Simulation summary

| compound | symmetry | system | experiment | functional | remark | result |
|---|---|---|---|---|---|---|
| zinc tin oxide (ZnSnO₃) | C2/m | - | - | PBE+D3(BJ) | - | average volume per atom 13.6 A^3/atom |
| strontium chromium gallium oxide (Sr₃CrGaO₆) | R3̄c | - | - | r²SCAN | - | largest on-site spin moment 2.830 μB |
| Ti-W compound TiW | R3̄m | - | - | GGA-PBE | - | average volume per atom 16.6 A^3/atom |
| S | P3121 | - | S (Fddd): Young's modulus = 19.5 GPa; S (amorphous, glassy): shear modulus = 2.1 GPa (273 K) | GGA-PBEsol | - | GH 6.88 GPa; E_VRH 17.30 GPa; elastic stiffness coefficient c11 7.18 GPa; elastic stiffness coefficient c12 2.73 GPa; elastic stiffness coefficient c13 7.26 GPa |
| zinc-blende InP | - | -2.25% uniaxial strain parallel to [110] | unstrained InP (zinc blende (B3), F-43m): highest zone-centre phonon = 306.9 cm⁻¹ (confocal micro-Raman) | r²SCAN | without LO-TO splitting | highest phonon wavenumber at q = 0 (without LO–TO splitting) 301 cm-1 |
| MgSiO₃ | C2/m | +3% equibiaxial strain in (001) | unstrained MgSiO3 (Pbca): volume = 10.42 Å³/atom (diffraction) | rigid-ion Morse (force field) | - | average volume per atom 10.6 A^3/atom |
| SiGe5P8 | Pm | at 3 GPa | - | r²SCAN | - | average volume per atom 21.7 A^3/atom |
| CsSbP₂O₈ | P3̄ | +1.6% [0001] uniaxial strain, lateral dimensions fixed | - | GGA-PBEsol | - | lowest ω_opt(Γ) (< 0 if imaginary) 48.66 cm-1; relative permittivity εr (electronic contribution, averaged over directions) 2.795; long-wavelength index of refraction (isotropic average) 1.672; refractive index difference ne − no 0.002 |
| ilmenite-type LiNbO3 | R-3 | - | LiNbO3 (R3c): optical gap = 3.91 eV (UV absorption edge at an absorption coefficient of 20 cm-1) | r2SCAN+D3(BJ) | - | computed Eg 4.42 eV |
| ZrCrO5 | Pm | - | - | PET-MAD-S 1.6 (machine-learned potential) | without LO-TO splitting | highest phonon wavenumber at q = 0 (without LO–TO splitting) 859 cm-1 |
| tin tungsten oxide (SnWO₅) | I4mm | - | - | r²SCAN | - | computed Eg 2.59 eV |
| Ta2NbCrV2C4 | Pm | - | - | GGA-PBE | - | DOS within ~0.2 eV of EF 0.595 states/eV per atom; DOS spin polarization near EF 4.74 %; largest on-site spin moment 0.260 μB |
| InGaPAs | R3m | +1% biaxial strain in the (0001) plane | - | GGA-PBE | - | strain-induced change in total energy 1.804 meV per atom; mean biaxial stress (tension positive) 1.230 GPa |
| lead titanium tin oxide (PbTi₂SnO₆) | P4/mmm | under 3 GPa pressure | - | GGA-PBEsol | doubtful | CBM effective mass 0.64 m₀ |
| Nb₂AsP | Imm2 | +1% [100] uniaxial strain, lateral dimensions fixed | - | GGA-PBE | without LO-TO splitting | highest phonon wavenumber at q = 0 (without LO–TO splitting) 361 cm-1 |
| lutetium tantalum oxide (LuTaO₄) | P4̄m2 | under 4 GPa pressure | LuTaO4 (phase not stated) at ambient pressure: density = 9.75 g/cm³ | GGA-PBEsol | - | cell length a 3.510 Å; unit cell dimension c 5.177 Å; density ρ 10.93 g/cm3; mean nearest-neighbour distance 2.065 Å; mean Lu-site bond distance (CN = 8) 2.250 Å |